First-principles data

At the r2SCAN level, Na$_{2}$HPS$_{4}$ (#8) shows a one-third of the trace of the high-frequency dielectric tensor of 3.434 and a mean long-wavelength refractive index of 1.853.
According to r2SCAN, B1 CdS (+2% isotropic strain within the (111) plane) has a lattice parameter a of 5.501 Å, a ρ of 5.769 g/cm³, a nearest-neighbor distance averaged over all atoms of 2.751 Å, a distance from sulfur to the closest atom in its first coordination shell of 2.751 Å, a longest S–X distance (X = first-shell neighbor) of 2.751 Å and an out-of-plane strain normal to (111) of -1.753 %. In the lab, unstrained CdS (Fm-3m) shows a = 5.464 Å (powder). In the lab, unstrained CdS (wurtzite, P63mc) shows a density of 4.84 g/cm³.
According to optB88-vdW, Hf$_{2}$N (#136) has a computed energy gap of 0.00 eV.
At the r2SCAN0 level, KGdTe2 (R-3m) (+1.6% uniaxial strain along [0001]) shows a net magnetic moment μ of 1.75 Bohr magnetons per atom.
According to LDA, HgSnSe (#67) has an average volume per atom of 24.3 Å3/atom.
According to GAM, antiperovskite Ca3SnO (Pm-3m) (-4.5% uniaxial strain along [111], other dimensions held) (remark: without LO-TO splitting) has a highest phonon wavenumber at q = 0 (without LO–TO splitting) of 295 1/cm.
At the MS-PBEl level, Ti$_{3}$Zn (#223) shows a density of states within about 0.2 eV of the Fermi energy of 0.989 states/eV per atom.
According to HSE06, SrRu$_{2}$GeP (#107) (remark: without LO-TO splitting) has a highest phonon wavenumber at q = 0 (without LO–TO splitting) of 371 1/cm.